DFT results

| formula | symmetry | case | measured | theory | result |
|---|---|---|---|---|---|
| Te<sub>2</sub>Se | P6<sub>3</sub>mc | at 1.5 GPa | - | BEEF-vdW | V/N 30.5 Å³/atom |
| SrMn<sub>2</sub>As<sub>2</sub> | I4/mmm | at 0.5 GPa | - | PBEsol+SOC | magnetic moment per atom 0.00 Bohr magnetons per atom |
| Li<sub>2</sub>Be<sub>2</sub>PAs | P-6m2 | - | - | PBEsol | orientationally averaged effective hole mass (harmonic average) 0.377 m_0; G<sub>Hill</sub> 41.98 GPa; aggregate Young's modulus Y (VRH) 100.3 GPa; elastic constant C<sub>11</sub> 204.3 GPa; elastic constant C<sub>12</sub> 53.22 GPa |
| LaCo<sub>2</sub>B<sub>2</sub> | I4/mmm | -3% (001) biaxial strain, out-of-plane dimension fixed | unstrained LaCo2B2 (I4/mmm): resistivity 70 μΩ cm (polycrystal, 300 K, DC four-probe) | r2SCAN | lowest ω<sub>opt</sub>(Γ) (< 0 if imaginary) 133.5 1/cm; phonon contribution to the basal-plane electrical resistivity at room temperature 21.74 μΩ cm; e-ph resistivity at room temperature (I ∥ c) 14.48 μΩ cm; dimensionless electron–phonon coupling λ<sub>el</sub>-ph 0.316; electron mean free path λ (300 K) 7.723 nm |
| chalcopyrite silver aluminum selenide | I-42d | - | band gap 2.5 eV | B1WC | calculated band-gap energy 2.22 eV |
| aluminum monoxycarbide | R-3m | - | - | r2SCAN50 | calculated band-gap energy 4.55 eV |
| quaternary Heusler MnCoNiSn | - | (001) plane strained biaxially by +0.5% | - | AM05 | calculated band-gap energy 0.00 eV |
| MgHg<sub>2</sub>S<sub>3</sub> | Immm | - | - | PBEsol | Debye temperature (elastic) 217.2 K |